{"compound": "SrIrCuZn", "space_group": "R3m", "method": "hybrid DFT (HSE06)", "volume [Å³/atom]": 21.5}
{"compound": "PtPbSe", "space_group": "Pca21", "method": "DFT (PBEsol)", "volume [Å³/atom]": 21.7}
{"compound": "CsLaIn2I6", "space_group": "R3", "system": "-0.8% (0001) biaxial strain", "method": "PET-OMAD-S+D3(BJ) (machine-learned potential)", "volume [Å³/atom]": 43.9}
{"compound": "LiAgSe", "space_group": "F-43m", "method": "hybrid DFT (HSE06)", "volume [Å³/atom]": 20.2}
{"compound": "ordered Hg0.75Zn0.25Se", "space_group": "R3m", "system": "+2% (11-20) biaxial strain", "method": "DFT (r2SCAN)", "volume [Å³/atom]": 28.3}
{"compound": "W5Nb4", "space_group": "C2/m", "method": "DFT (r2SCAN)", "volume [Å³/atom]": 16.7}
{"compound": "ordered AlAs0.75Sb0.25", "space_group": "Pmm2", "system": "at 6 gigapascals", "method": "PET-OMAD-S+D3(BJ) (machine-learned potential)", "volume [Å³/atom]": 21.9}
{"compound": "CsKHgSe2", "space_group": "I-4m2", "method": "LAK", "volume [Å³/atom]": 35.9}
{"compound": "LaRh2In2B", "space_group": "P4/mmm", "method": "SOGGA", "volume [Å³/atom]": 18.3}
{"compound": "GeF4", "space_group": "I-43m", "method": "DFT (LDA)", "volume [Å³/atom]": 12.7, "observed": "volume 16.50 Å³/atom (diffraction)"}
{"compound": "Ga2AlN2P", "space_group": "Imm2", "system": "+2.4% (001) biaxial strain", "method": "DFT (r2SCAN)", "volume [Å³/atom]": 14.0}
{"compound": "beta-cristobalite-type GeO2", "space_group": "I-42d", "system": "-1.2% uniaxial strain parallel to [001]", "method": "hybrid DFT (HSE06)", "volume [Å³/atom]": 16.5, "observed": "unstrained GeO2 (P42/mnm): volume 9.22 Å³/atom (diffraction)"}